r2SCANh predicts that xenotime-type scandium(III) phosphate has a lattice constant a of 6.576 Å and a lattice constant c of 5.781 Å. Experiment gives it a = 6.574, c = 5.791 Å (diffraction).

revPBE+D3 predicts that lacunar spinel GaNb4S8 has a lattice constant a of 9.849 Å. Experimentally, it has a = 10.02 Å (X-ray diffraction).

r²SCAN gives antifluorite Be2B [Fm-3m] a lattice constant a of 4.571 Å. In the lab, it shows a = 4.672 Å (CaF2 type).

r²SCAN gives Na2CdGe2S6 [Cc] a lattice constant a of 7.338 Å, a lattice constant b of 12.692 Å, a lattice constant c of 11.657 Å and a cell angle β of 98.74 degrees.

PBE+D3 predicts that tetragonal Y2Fe14B [P42/mnm] has a lattice constant a of 8.625 Å and a lattice constant c of 11.779 Å. As measured, it has a = 8.76, c = 12 Å.

MS2 predicts that trigonal CaI2 (calcium diiodide) [P-3m1] has a lattice constant a of 4.522 Å and a lattice constant c of 7.367 Å. Experimentally, it has a = 4.48 Å (CdI2 type).

LAK predicts that calcite-type iron(III) borate [R-3c] has a lattice constant a of 4.653 Å and a lattice constant c of 14.668 Å. Experiment gives it a = 4.626, c = 14.496 Å (calcite structure).

PBE0 gives B11 TiAu [P4/nmm] a lattice constant a of 3.288 Å and a lattice constant c of 6.176 Å. When TiAu (P4/nmm) is measured, a = 3.33 Å (TiCu type (B11), room-temperature phase).

GGA-PBE predicts that A15 trimolybdenum silicide has a lattice constant a of 4.906 Å. Experiment gives it a = 4.888 Å (A15).

rev-vdW-DF2 gives L12 TaRh3 [Pm-3m] a lattice constant a of 3.871 Å. Experiment gives TaRh3 (Pm-3m) a = 3.86 Å (L1_2).

r2SCAN+D3 gives Ag2MoI4O14 [C2/c] a lattice constant a of 12.491 Å, a lattice constant b of 5.643 Å, a lattice constant c of 17.391 Å and a cell angle β of 99.33 degrees.

rVV10 gives 1T-VSe2 [P-3m1] a lattice constant a of 3.419 Å and a lattice constant c of 6.195 Å. In experiments on it, a = 3.356, c = 6.15 Å (C6).

rVV10 gives A15 Mo3Al [Pm-3n] a lattice constant a of 5.001 Å. Measurements on it find a = 4.95 Å (A15).

revPBE+D3 predicts that hexagonal WB4 (tungsten tetraboride) [P63/mmc] has a lattice constant a of 2.915 Å and a lattice constant c of 10.926 Å.

B3LYP predicts that tetragonal LiLuF4 (lutetium lithium fluoride) [I41/a] has a lattice constant a of 5.164 Å and a lattice constant c of 10.641 Å. Measurements on it find a = 5.132, c = 10.59 Å (scheelite type).

GGA-PBEsol predicts that ThSi2-type barium digermanide has a lattice constant a of 4.718 Å and a lattice constant c of 14.604 Å. In the lab, it shows a = 4.769, c = 14.737 Å.

AM05 gives double perovskite tricalcium tungstate a lattice constant a of 5.512 Å, a lattice constant b of 5.800 Å, a lattice constant c of 9.681 Å and a cell angle β of 124.47 degrees. In experiments on Ca3WO6 (P21/c), a = 5.54, b = 5.79 Å (powder XRD, on the paper's own axes).

r2SCAN+rVV10 predicts that tetragonal NaBH4 (sodium tetrahydridoborate) [P42/nmc] has a lattice constant a of 4.260 Å and a lattice constant c of 5.766 Å. Experimentally, NaBH4 (P42/nmc) has a = 4.332 Å (low-temperature tetragonal, below 190 K, X-ray diffraction).

r2SCAN+D4 predicts that rock-salt PbSe [Fm-3m] has a lattice constant a of 6.152 Å. When PbSe (Fm-3m) is measured, a = 6.152 Å (rock-salt).

GGA-PBEsol predicts that rock-salt caesium fluoride [Fm-3m] has a lattice constant a of 5.956 Å. In experiments on it, a = 6.01 Å (rock-salt, 298 K).

HSEsol predicts that antifluorite dipotassium telluride has a lattice constant a of 8.093 Å. In the lab, K2Te (Fm-3m) shows a = 8.168 Å (antifluorite).

r2SCAN0 gives tetragonal Ru2Ge3 [P-4c2] a lattice constant a of 5.683 Å and a lattice constant c of 9.184 Å. Measurements on it find a = 5.709 Å (tetragonal Ru2Si3 type, x-ray diffraction).

GGA-PBEsol predicts that Ru2VGe [Fm-3m] has a lattice constant a of 5.954 Å.

GGA-PBEsol predicts that orthorhombic Rb3Ti3O(PO4)3(P2O7) [Pca21] has a lattice constant a of 18.384 Å and a lattice constant c of 14.860 Å. Measurements on it find a = 18.297, b = 6.304, c = 14.794 Å (orthorhombic, single crystal, 296.15 K, single-crystal XRD, on the paper's own axes).